DFT results

## wurtzite AlN
LDA results
cell volume per atom: 10 Å3/atom
experimental value: volume = 10.43 Å³/atom (diffraction)

## SnGeSSe3 [P3m1], -2.4% biaxial strain in the (0001) plane
PBE+D3(BJ) results
cell volume per atom: 23 Å3/atom

## LiHfZr₂ [Pmm2, No. 25], at p = 6 GPa
LDA results
cell volume per atom: 19 Å3/atom

## CoPdNi [I4mm, No. 107]
PBE results
cell volume per atom: 12 Å3/atom